{"compound": "CaF2-type NiSi2", "system": "ε_[001] = -3%, uniaxial", "experiment": "unstrained NiSi2 (Fm-3m): volume = 13.17 Å³/atom (diffraction)", "method": "DFT-PBE", "volume per atom [Å^3/atom]": 13.5}
{"compound": "Li2TaPO6", "space_group": "P4/m", "system": "under an applied pressure of 8 GPa", "method": "MACE-MPA-0+D3(BJ) (machine-learned potential)", "remark": "without LO-TO splitting", "highest phonon wavenumber at q = 0 (without LO–TO splitting) [cm^-1]": 941}
{"compound": "Cd3Zn3STe5", "space_group": "Cm", "method": "DFT (LDA)", "E_f [eV atom⁻¹]": -0.32}
{"compound": "trigonal K1.5Na0.5SeO4", "system": "ε_[1-100] = -1.5%, uniaxial", "method": "SCAN", "electron band mass [mₑ]": 0.56}
{"compound": "LaPd2Si2", "space_group": "I4/mmm", "method": "DFT-PBE", "volume per atom [Å^3/atom]": 18.5}
{"compound": "MnTe", "space_group": "P6_3/mmc", "experiment": "MnTe (Fm-3m): volume = 26.73 Å³/atom (diffraction)", "method": "CHGNet 0.3.0 (machine-learned potential)", "volume per atom [Å^3/atom]": 22.7}
{"compound": "scheelite-type NaO4I", "space_group": "I41/a", "system": "at 6 GPa", "experiment": "NaO4I (tetragonal, I41/a) at ambient pressure: a = 5.331, c = 11.954 Å, density = 4.174 g/cm³ (298 K)", "method": "DFT-PBE", "unit-cell edge length a [Å]": 5.198, "length of lattice vector c [Å]": 11.47, "mass density [g/cm3]": 4.585, "mean nearest-neighbour (NN) spacing [Å]": 1.899, "minimum distance from I to its nearest neighbors [Å]": 1.795, "longest I–neighbour distance in the first coordination sphere [Å]": 1.795}
{"compound": "B1 InN", "experiment": "InN (P63mc): Debye temperature = 660 K (298 K)", "method": "LAK", "Poisson's ratio (Hill)": 0.256, "aggregate compressional wave velocity V_P [km/s]": 6.093, "isotropic aggregate V_S [km/s]": 3.491, "θ_D from elastic constants [K]": 490.7}
{"compound": "LiAuIn2Se4", "space_group": "I-4", "method": "MACE-MPA-0+D3(BJ) (machine-learned potential)", "remark": "without LO-TO splitting", "highest phonon wavenumber at q = 0 (without LO–TO splitting) [cm^-1]": 365}
{"compound": "β-cristobalite SiO2", "space_group": "Fd-3m", "system": "(110) plane strained biaxially by -2%", "experiment": "unstrained SiO2 (P42/mnm): optical gap = 8.75 eV (single crystal, 290 K, optical absorption threshold)", "method": "hybrid DFT (HSE06)", "theoretical smallest direct gap [eV]": 7.077}
{"compound": "ordered Ba0.5Sr0.5TiO3", "space_group": "P4/mmm", "system": "under an applied pressure of 6 GPa", "method": "DFT-PBE", "volume per atom [Å^3/atom]": 12.3}
{"compound": "WSiC2", "space_group": "P6_3mc", "method": "DFT (LDA)", "remark": "doubtful: it includes the strain energy of another functional's geometry", "E_f [eV atom⁻¹]": 0.32}
{"compound": "Al2NP", "space_group": "R3m", "system": "+0.5% uniaxial strain along [1-100]", "method": "DFT (r2SCAN)", "lowest optical phonon frequency at Γ (imaginary shown as negative) [cm^-1]": 162.5}
{"compound": "InGa2PAs2", "space_group": "P3m1", "method": "DFT (LDA)", "volume per atom [Å^3/atom]": 23.0}
{"compound": "NbW2MoSe8", "space_group": "Pmm2", "system": "(010) plane strained biaxially by -0.75%", "method": "r2SCAN+D3(BJ)", "strain-induced change in total energy [meV/atom]": 1.702, "average in-plane stress (tensile positive) [GPa]": -1.758}
{"compound": "Cu2PtNiAl4", "space_group": "P4/mmm", "method": "revPBE", "D(E) averaged from about 0.2 eV below to about 0.2 eV above E_F [states/eV per atom]": 0.228}